First-principles data

AsO4Pd [I4_1md] was studied in r2SCAN+D3(BJ)-ATM, where its electronic DOS in a window of about ±0.4 eV centered on the Fermi energy equals 0.330 states/eV per atom. Within HSE06+D3, H4Hg2N2BrCl [Pmm2] is found to have a GH of 9.87 GPa, a VRH Young's modulus of 26.85 GPa, a mixing energy relative to H2HgNCl and H2HgNBr in the Pmma structure of 3.268 meV per atom, a Poisson's ratio from the Hill-averaged bulk and shear moduli of 0.360, a longitudinal wave velocity of the polycrystalline aggregate of 2.805 km/s and a shear sound speed (polycrystalline) of 1.312 km/s. Vac_Sn^0 in Cr2SnTe4 [I4_1/amd] (28-atom cell, from the pure elements) was studied in r2SCAN+rVV10 (remark: doubtful: it includes the strain energy of another functional's geometry), where its defect formation energy equals -0.01 eV. Within DFT-r2SCAN, N substituting for C (site 3 of 3) in Zr8C4O3 [C2/m] (1 in 8) is found to have an electronic DOS in a window of about ±0.4 eV centered on the Fermi energy of 0.352 states/eV per atom. Within DFT-r2SCAN, the (101) surface plane of Ba3O6Y2 [I4/mmm] (4.3 Å film) is found to have an avg. NN distance rNN of 2.266 angstrom, a slab thickness d between the centres of the outermost atoms of 3.641 angstrom and a shortest interatomic distance of 2.084 angstrom. Within DFT-PBEsol, Al2CrFeMg2O8 [Imm2] (remark: not the ground state) is found to have a mixing energy relative to MgFeAlO4 and MgCrAlO4 in the Imma structure of 0.091 meV per atom, a Poisson's ratio from the Hill-averaged bulk and shear moduli of 0.340, a longitudinal wave velocity of the polycrystalline aggregate of 8.202 km/s, a shear sound speed (polycrystalline) of 4.035 km/s and a ΘD (elastic) of 629.0 K. When Ga2Te5 (I4/m) is measured, the smallest direct gap is 1.36 eV (film, optical absorption corrected for scattering). An atomically thin sheet of Ga2Te5 [Cmc2_1] (2 layers) was studied in PBEsol+D3, where its calculated Eg^dir equals 0.802 eV. AlFe2Hf [Immm] was studied in PBEsol+DMFT, where its calculated energy band gap equals 0.00 eV.